Computed values

| formula | symmetry | system | theory | remark | result | measured |
|---|---|---|---|---|---|---|
| CoPd | Pmma | at 20 GPa | DFT-PBEsol | - | DOS near E<sub>F</sub> (about ±0.2 eV) 0.994 states/eV per atom; ⟨v<sub>F</sub>⟩ 2.916 10⁵ m/s; spin polarisation in the vicinity of the Fermi level -74.71 %; G<sub>H</sub> 99.42 GPa; polycrystalline Young's modulus (Hill) 269.3 GPa; maximum local spin moment 1.876 Bohr magnetons | CoPd (alloy, Fm-3m) at ambient pressure: ordered moment = 2 μB (for Co, neutron diffuse scattering) |
| Mg<sub>3</sub>MoN<sub>4</sub> | Pmn2<sub>1</sub> | ε<sub>biax</sub> = +1.5% in the (010) plane, all other strains zero | hybrid DFT (HSE06) | - | average distance from each atom to its closest neighbor 1.941 Å; minimum first-shell distance around Mo 1.839 Å; longest center-to-vertex distance in the Mo coordination polyhedron 1.866 Å | - |
| NbV<sub>5</sub> | P-3m1 | +1% axial strain in the [0001] direction | DFT (r2SCAN) | - | length of lattice vector a 4.290 Å; unit-cell edge length c 5.319 Å; crystal density 6.810 g/cm3; average distance from each atom to its closest neighbor 2.575 Å; minimum first-shell distance around Nb 2.646 Å; longest center-to-vertex distance in the Nb coordination polyhedron 2.659 Å | - |
| AuTlI4 | C2/m | - | r²SCAN+rVV10 | - | volume per atom 39.4 Å³/atom | - |
| LiHfPtGa | F-43m | - | DFT-PBEsol | - | electron effective mass 1.74 m_e | - |
| P<sub>4</sub>Te<sub>3</sub> | R-3m | - | DFT-PBEsol | doubtful: it relaxed to a cell whose proportions differ from the given one's by over 8% | volume per atom 21.5 Å³/atom | - |
| K2LiAg3V2O8 | P-4 | -1% biaxial strain in the (001) plane | DFT (r2SCAN) | - | volume per atom 14.7 Å³/atom | - |
| Ga<sub>3</sub>BP<sub>4</sub> | I-42m | at 12 GPa | M06-SX | - | calculated minimum direct energy gap 1.694 eV | - |